Simulation summary

PBE+D3(BJ) predicts that Zn5SSe4 (R3m) (+1% biaxial strain in the (0001) plane) has a calculated lowest direct bandgap of 1.385 eV. Experiment gives ZnS0.2Se0.8 (P63mc) a band gap of 2.84 eV (nanostructure, UV-vis absorption edge).

PBEsol predicts that AuCu2In2 (#156) has a cell volume per atom of 17 Å^3/atom.

PBE gives HfSeS (P3m1) a CBM effective mass of 0.55 m0.

HSE06+D3(BJ) predicts that CuF3Li2 (#71) (4.5 GPa) has a calculated bandgap of 2.7 eV.